Calculated properties

Task: estimate the HSE result for CaBe(CO3)2 [C2].
Answer: volume 11 Å³ per atom

Task: estimate the r²SCAN+U result for Sr3Co3O8 [P-3].
Answer: volume 14 Å³ per atom

Q: What does r²SCAN+rVV10 give for AgInTe2 [Ibam]?
A: The volume is 31 Å³ per atom.
In experiments on AgInTe2 (I-42d), the volume is 33.02 Å³/atom (diffraction).

Q: What does GGA-PBE give for Ba2SbH [R-3m]?
A: The volume is 35 Å³ per atom.

Task: estimate the GGA-PBE result for beta′-AuZn.
Answer: volume 16 Å³ per atom
Measurements on it find a volume of 15.58 Å³/atom (diffraction).

Q: What does r²SCAN+U give for Sr2Mn3O8 [C2/m]?
A: The volume is 13 Å³ per atom.

Q: What does GGA-PBE give for Cs3BO3 [P63/m]?
A: The volume is 28 Å³ per atom.

Q: What does r²SCAN give for CoNiSi [P63/mmc]?
A: The volume is 11 Å³ per atom.

Q: What does r²SCAN+rVV10 give for Cs2ZnSiS4 [C2]?
A: The volume is 29 Å³ per atom.

Task: estimate the r²SCAN result for SrGe2 [P4332].
Answer: volume 26 Å³ per atom
In experiments on SrGe2 (P-3m1), the volume is 25.11 Å³/atom (diffraction).

Task: estimate the HSE result for Rb2SiO3 [Cmcm].
Answer: volume 19 Å³ per atom
Experiment gives Rb2SiO3 (P21/c) a volume of 19.01 Å³/atom (diffraction).

Q: What does r²SCAN+U give for LiFeSnO4 [Pmc21]?
A: The volume is 11 Å³ per atom.

Task: estimate the r²SCAN result for CoBe3 [Fm-3m].
Answer: volume 8 Å³ per atom

Q: What does HSE give for Tl2AgCuF6 [Fm-3m]?
A: The volume is 16 Å³ per atom.

Task: estimate the r²SCAN+U result for LiFe2F6 [C2].
Answer: volume 11 Å³ per atom
In experiments on LiFe2F6 (P42nm), the volume is 11.34 Å³/atom (diffraction).

Task: estimate the r²SCAN result for HgZn2F6 [Pmn21].
Answer: volume 13 Å³ per atom

Task: estimate the r²SCAN result for Sr4Ca2Au2Pb [Immm].
Answer: volume 35 Å³ per atom

Task: estimate the GGA-PBE result for Ir5Cd2ZnB2 [P4/mbm].
Answer: volume 14 Å³ per atom

Task: estimate the r²SCAN result for Sr3ZnPtO6 [R-3c].
Answer: volume 14 Å³ per atom
In experiments on Sr3ZnPtO6 (R-3c), the volume is 13.65 Å³/atom (293 K, diffraction).

Q: What does r²SCAN give for RbMgAs [P213]?
A: The volume is 31 Å³ per atom.

Q: What does r²SCAN give for FePS3 [C2/m]?
A: The volume is 20 Å³ per atom.
Experiment gives it a volume of 19.73 Å³/atom (diffraction).

Q: What does HSE give for AgAl3Te5 [Cm]?
A: The volume is 32 Å³ per atom.

Task: estimate the GGA-PBE result for Pb3O2(TeO3) [Cmc21].
Answer: volume 23 Å³ per atom

Task: estimate the r²SCAN+U result for CoTaO4 [I41md].
Answer: volume 11 Å³ per atom

Q: What does GGA-PBE give for Cs2SeS2 [Cmc21]?
A: The volume is 37 Å³ per atom.

Task: estimate the r²SCAN result for chalcopyrite MgGeP2.
Answer: volume 22 Å³ per atom

Q: What does HSE give for LiF [Pm-3n]?
A: The volume is 12 Å³ per atom.
Experimentally, LiF (Fm-3m) has a volume of 8.17 Å³/atom (diffraction).

Task: estimate the r²SCAN+rVV10 result for Bi2Ge7Te10 [Cm].
Answer: volume 29 Å³ per atom

Q: What does r²SCAN+rVV10 give for RbCuO [I4/mmm]?
A: The volume is 21 Å³ per atom.
As measured, it has a volume of 22.04 Å³/atom (diffraction).

Q: What does HSE give for KLiBi2Te4 [R-3m]?
A: The volume is 33 Å³ per atom.

Task: estimate the r²SCAN result for LiBe4Zn [F-43m].
Answer: volume 10 Å³ per atom

Q: What does r²SCAN+U give for CsNiO2 [Pna21]?
A: The volume is 18 Å³ per atom.